Simulation summary

At the HSE06 level, a neutral Ga vacancy (site 2 of 2) in AgZn7Ga4 (space group P-3m1) (48-atom cell, from the pure elements) (remark: doubtful: it includes the strain energy of another functional's geometry) shows an E_form of 0.22 eV.
According to vdW-DF-C09, monoclinic ScBiS2 (space group C2/c, No. 15) has a mean atomic volume of 24.3 Å³ per atom.
According to PBEsol, trigonal Ti6NO2 (space group P-31m, No. 162) has a stiffness matrix element C33 of 363.3 GPa, a stiffness matrix element C44 of 106.7 GPa, a ν (Hill average) of 0.283, a longitudinal wave velocity of the polycrystalline aggregate of 8.177 km/s, an aggregate shear-wave velocity VS of 4.497 km/s and a θD^el of 654.6 K.
According to r2SCAN, a rhombohedral FeCo3Ni4(11-20) slab (space group R3m, No. 160) (d_slab = 6.1 Å) has an electron work function of 4.31 eV.
At the HSE06 level, neutral antisite Sn on the Pb sublattice (site 1 of 2) in orthorhombic SnPbS2 (space group Pmmm, No. 47) (periodic cell with 24 atoms) shows a calculated energy gap between occupied and unoccupied states of 0.056 eV.
According to r2SCAN, a neutral native Ga interstitial in tetragonal In6GaBi (space group P4/mmm, No. 123) (32-atom simulation cell, with respect to the elemental phases) has an E_form of 0.26 eV.
At the HISS level, a hexagonal NaSe(11-20) slab (space group P6_3/mmc, No. 194) (d_slab = 4.7 Å) shows a calculated bandgap of 2.52 eV.
According to r2SCAN, Co substituting for Ni (next to 11 Ni and 1 P) in tetragonal Ni8P (space group I4/mmm, No. 139) (1/24 substitution) has an energy of substitution of 0.11 eV.
According to BEEF-vdW, an orthorhombic Sc2NiAs(010) slab (space group Amm2, No. 38) (d_slab = 3.7 Å) (remark: doubtful: it includes the strain energy of another functional's geometry) has a surface energy per unit area of 1.51 J/m2.
According to r2SCAN, orthorhombic HfRhZn2 (space group Cmm2, No. 35) (remark: doubtful: two programs disagree under PBEsol) has a lattice parameter a of 4.463 Å, a unit-cell parameter b of 4.461 Å and a unit cell dimension c of 6.331 Å.
At the HSE06 level, RuSnPb (space group Ima2) shows a formation energy of 0.02 eV/atom.
At the vdW-DF level, rhombohedral In2Te3 (space group R-3c, No. 167) shows a D(E) averaged from about 0.2 eV below to about 0.2 eV above EF of 0.145 states/eV per atom.
According to PBEsol, I substituting for Se (next to 3 Cr and 1 Mn) in rhombohedral Mn2Cr3AlSe8 (space group R-3m, No. 166) (1/16 substitution) (remark: doubtful: the moment doesn't fit the electron count, so bands are partly filled on this k-mesh) has a total spin moment per cell of 37.66 μ_B and a largest local magnetic moment (spin contribution) of 4.119 μ_B.
According to r2SCAN+D3(BJ), Se substituting for Te in trigonal Hf3S5Te (space group P3m1, No. 156) (1/4 substitution) has a lattice parameter a of 3.669 Å, a unit cell dimension c of 18.12 Å, a ⟨dNN⟩ (dopant site, 3-fold coordination) of 2.654 Å and a change in average atomic volume of -0.704 %.
At the r2SCAN level, a cubic CrRh3(111) slab (space group Pm-3m, No. 221) (d_slab = 8.6 Å) shows a calculated bandgap of 0.00 eV.
According to PBEsol, Sc6HfZrO2 (space group Cm) has a mean atomic volume of 18.3 Å³ per atom.
At the TASK level, monoclinic Bi2Sb2S3Te3 (space group Pm, No. 6) shows a calculated bandgap of 0.90 eV.
At the r2SCAN+D3(BJ)-ATM level, a neutral Ti interstitial in CuTi2O5 (space group C2/c) (32-atom cell) shows a calculated maximum gap around the Fermi energy of 0.290 eV and a calculated energy gap between occupied and unoccupied states of 0.290 eV.
According to PBEsol, Au substituting for Cd in Cd2Zn2SeTe3 (space group P-4m2) (1 in 8) has a calculated maximum gap around the Fermi energy of 0.422 eV and a calculated energy gap between occupied and unoccupied states of 0.000 eV.
At the LDA level, a tetragonal Ni3Sn(100) slab (space group I4/mmm, No. 139) (d_slab = 5.6 Å) shows a calculated bandgap of 0.00 eV. Measurements on bulk Ni3Sn (P63/mmc) find a band gap of 0 eV (a metal, no gap).
According to r2SCAN, an orthorhombic NiSbAs(010) slab (space group Pmn2_1, No. 31) (d_slab = 9.8 Å) has a surface energy per unit area of 1.06 J/m2.
According to HSE06, a rhombohedral Co3Sn4(0001) slab (space group R-3m, No. 166) (d_slab = 8.8 Å) has a calculated bandgap of 0.00 eV.
According to BEEF-vdW, the (110) surface of CaZnP (space group C2/m) (7.4 Å film) has a conduction band minimum below the vacuum level of 3.94 eV.
According to r2SCAN, a tetragonal Mg3HfNi4(110) slab (space group P4/mmm, No. 123) (d_slab = 4.3 Å) has a surface energy per unit area of 1.34 J/m2.